Simulation summary

| Formula | Space group | System | measured | Method | Remark | Net moment [μB/atom] |
|---|---|---|---|---|---|---|
| WMn$_{2}$B$_{4}$ | #71 | +4.5% biaxial strain in the (010) plane | - | MS-PBEl | - | 0.56 |
| Nb$_{6}$Fe$_{7}$ | #166 | at 4 GPa | - | DFT (r2SCAN) | - | 0.89 |
| Ti$_{2}$Nb$_{2}$CrN$_{5}$ | #166 | R-3m order with 14% unlike pairs | - | DFT (r2SCAN) | - | 0.23 |
| Ba2CuF6 | I4/mmm | - | - | rVV10 | - | 0.11 |
| MnCo$_{3}$ | #194 | -2% biaxial strain in the (0001) plane | unstrained Co0.75Mn0.25 (alloy, Fm-3m): saturation moment per atom = 0.5 μB (magnetisation) | r²SCAN-L | - | 0.67 |
| antifluorite potassium hexachlororhenate(IV) | - | +3% uniaxial strain along [001] | - | DFT (LDA) | not the ground state | 0.33 |
| C$_{6}$H$_{15}$Cl$_{3}$CuN$_{2}$O | #33 | - | - | B1WC | - | 0.04 |
| Mn$_{3}$N$_{2}$ (trimanganese dinitride) | #139 | - | - | PBEsol+SOC | - | 1.30 |
| CuFeCoSnGe | #51 | spins 90° spiral | - | hybrid DFT (HSE06) | - | 0.00 |
| monoclinic gadolinium(III) oxide | - | - | - | BEEF-vdW | - | 2.80 |
| Gd$_{2}$Rh$_{3}$Al | #166 | at 5 GPa | - | hybrid DFT (HSE06) | - | 2.37 |
| USb2 | P4/nmm | - | - | DFT (LDA) | - | 0.00 |
| NbNi$_{4}$ | #166 | - | - | DFT (LDA) | - | 0.33 |
| ReCo$_{2}$Ge | #225 | - | - | DFT (r2SCAN) | - | 1.23 |
| L12 MnPt$_{3}$ | - | - | saturation moment per atom = 1.03 μB (Cu3Au type, 77 K) | WC | - | 1.04 |
| PuZn$_{2}$ | #227 | - | - | HSE12 | - | 1.87 |